First-principles data

crystal & symmetry & system & method & remark & E$_f$ [eV per atom] & expt. \\
\hline
HT-CoLiO2 & - & - & revPBE & doubtful: it includes the strain energy of another functional's geometry & -1.31 & formation enthalpy -679.6 kJ/mol (powder, 300 K) \\
TaTiW2 & Pmmm & - & PET-MAD-S 1.6 (machine-learned potential) & - & -0.07 & - \\
Ba2AlTaO6 & P4/mmm & - & rSCAN & - & -3.25 & - \\
ordered ZrS$_{0.5}$Se$_{1.5}$ & P$\bar{3}$m1 & P$\bar{3}$m1 ordering, 25% unlike pairs & PET-OMat-S (machine-learned potential) & doubtful: it includes the strain energy of another functional's geometry & -1.40 & - \\
TaVO$_5$ & Cmcm & - & PBE & doubtful & -2.39 & - \\
InGaPSb & P222$_1$ & - & MACE-MPA-0 (machine-learned potential) & - & -0.18 & - \\
Mg2TiGeO6 & R3 & - & PBEsol & doubtful: it includes the strain energy of another functional's geometry & -2.60 & - \\
Chevrel phase Mo$_6$LiS$_8$ & - & - & PBE & - & -0.78 & - \\
Pb$_2$ZnS$_2$Te & I4mm & - & PBE & - & -0.30 & - \\
Ga$_3$N$_2$P & P3m1 & - & PET-MAD-S 1.6 (machine-learned potential) & - & -0.39 & - \\
Pb3Si2C3 & Amm2 & - & PW91 & doubtful: it includes the strain energy of another functional's geometry & 1.02 & - \\
TiRu$_3$O$_8$ & P2/m & - & PBEsol & - & -1.57 & - \\